Computed values

With rVV10, we obtain for Ba on the La site (next to 16 Al) in La2CuAl7 (P4mm) (10% Ba-doped) a DOS near EF (about ±0.4 eV) of 0.347 states/eV per atom.
Calculations on a neutral vacancy on the Ga sublattice (site 2 of 2) in GaAl2N3 (Cm) (24-site supercell) with DFT-PBE yield a total spin moment ms of the cell of 3 μ_B and a largest local magnetic moment (spin contribution) of 0.493 μ_B.
Calculations on the (10-10) CuBi surface (P63/mmc) (3.8 Å thick) with CHGNet 0.3.0 (machine-learned potential) yield a surface energy σ of 0.39 J/m2.
With LAK, we obtain for a 2D sheet of BN an electron affinity of 0.99 eV.
Calculations on the (110) NbNO surface (I41md) (9.7 Å thick) with DFT-PBEsol yield a VBM depth below vacuum of 6.34 eV.
Calculations on Ga3FeO6 (R3) with r²SCAN+rVV10 (remark: doubtful: it includes the strain energy of another functional's geometry) yield an enthalpy of formation of -2.04 eV/atom.
Calculations on the neutral H interstitial in CdHfO3 (Cm) (30-atom cell, chemical potentials of the pure elements) with DFT (LDA) (remark: doubtful: it includes the strain energy of another functional's geometry) yield an E_f of 0.73 eV.
Calculations on a neutral Zr vacancy in ZrHfO4 (I-4m2) (30-atom cell) with DFT-PBEsol yield an average outward displacement of the defect's nearest neighbors of 0.197 Å and a displacement d_max of the most displaced host atom of 0.273 Å.
With DFT-PBEsol, we obtain for a neutral vacancy on the In sublattice (next to 3 As and 3 P) in In3P2As (P-3m1) (24-site supercell) an average outward displacement of the defect's nearest neighbors of 0.035 Å and a displacement d_max of the most displaced host atom of 0.116 Å.
With vdW-DF-C09, we obtain for NiCu (C2/m) (remark: doubtful: it includes the strain energy of another functional's geometry) an enthalpy of formation of 0.04 eV/atom.
With DFT-PBE, we obtain for the (11-20) Ca2NH surface (P-3m1) (3.5 Å thick) a VBM depth below vacuum of 1.54 eV.
With DFT-PBEsol, we obtain for Ti2TaPd3Si3 (Amm2) an enthalpy of formation of -0.81 eV/atom.
With DFT-r2SCAN, we obtain for Si substituting for P in wurtzite AlP (P63mc) (1 in 18) (remark: doubtful: the moment doesn't fit the electron count, so bands are partly filled on this k-mesh) a total spin moment ms of the cell of 0.778 μ_B and a largest local magnetic moment (spin contribution) of 0.115 μ_B.
With DFT (LDA), we obtain for a neutral Si vacancy (site 2 of 2) in GeSi3O8 (C2) (24-atom cell) a total spin moment ms of the cell of 4 μ_B and a largest local magnetic moment (spin contribution) of 0.599 μ_B.
Calculations on Rb4PdPtC4 (C2/m) with HSE06@PBE yield a computed energy gap of 2.21 eV.
With rev-vdW-DF2, we obtain for a neutral vacancy on the Mo sublattice in SnMoS4 (P-6m2) ((0001) biaxial strain ε = +2.4%, 24-atom cell, relative to the pure elements) an E_f of 5.39 eV.
Calculations on Fe substituting for Ru in Ru2ZnSi (P4/mmm) (25% Fe) with DFT (LDA) yield a DOS near EF (about ±0.4 eV) of 0.791 states/eV per atom, a spin polarization ratio near the Fermi energy of -30.15 %, a total spin moment ms of the cell of 1.474 μ_B and a largest local magnetic moment (spin contribution) of 1.035 μ_B.
With PBE+D3(BJ), we obtain for a sheet of Pt3SeS5 (R3) (1 layer) (remark: doubtful) a VBM depth below vacuum of 6.37 eV.
With DFT (LDA), we obtain for CoAuPb4 (I422) a lattice constant a of 6.892 Å, a lattice parameter c of 5.617 Å, a ρ_calc of 13.50 g/cm3, a mean nearest-neighbor separation of 2.897 Å and a shortest nearest-neighbor distance of 2.809 Å.
With DFT-r2SCAN, we obtain for the (001) surface of Ir2Co3 (Immm) (6.5 Å film) (remark: doubtful: it includes the strain energy of another functional's geometry) a surface energy σ of 2.71 J/m2.
Calculations on the (11-20) MgAl2 surface (P-3m1) (5.9 Å thick) with DFT (LDA) yield a surface energy σ of 0.91 J/m2.
Calculations on the (110) NaCl-type LiI surface (4.2 Å thick) with HSE06@PBE yield a computed energy gap of 4.66 eV. In experiments on bulk LiI (rock salt, Fm-3m), the band gap is 6.1 eV (mostly low-temperature values).
Calculations on TiCrN2 (P4/mmm) with DFT-PBEsol yield a DOS near EF (about ±0.4 eV) of 0.502 states/eV per atom, a spin polarization ratio near the Fermi energy of 20.85 % and a largest local magnetic moment (spin contribution) of 2.277 μ_B.
With DFT-PBEsol, we obtain for a 2D sheet of GeS an electron affinity of 3.48 eV.
Calculations on orthorhombic FeSe2 with DFT-PBE (remark: doubtful) yield an atomic volume of 16.7 A^3/atom. In experiments on it, the volume is 16.58 Å³/atom (diffraction).
Calculations on the (11-20) InGa2AsSb2 surface (P3m1) (4.4 Å thick) with SevenNet-l3i5 (machine-learned potential) yield a surface energy σ of 0.32 J/m2.
Calculations on ordered W0.5Mo0.5Si2 (Cmmm) with DFT (LDA) yield a DOS near EF (about ±0.2 eV) of 0.088 states/eV per atom.
With TPSS, we obtain for RbWN2F (P4/mmm) a DOS near EF (about ±0.4 eV) of 0.337 states/eV per atom.
Calculations on Ga2AlAs2Sb (Cm) with SevenNet-0 (machine-learned potential) yield an atomic volume of 25.6 A^3/atom.
With revPBE, we obtain for the (100) ordered AlP0.8As0.2 surface (I-4) (8.8 Å thick) an electron affinity of 4.52 eV.
With DFT (LDA), we obtain for NbW2MoS8 (P-6m2) a DOS near EF (about ±0.4 eV) of 0.188 states/eV per atom.
With MACE-MPA-0 (machine-learned potential), we obtain for MgGeO3 ilmenite an enthalpy of formation of -2.29 eV/atom. As measured, MgGeO3 (phase not stated) has a formation enthalpy of -2.5046 eV/atom (298 K).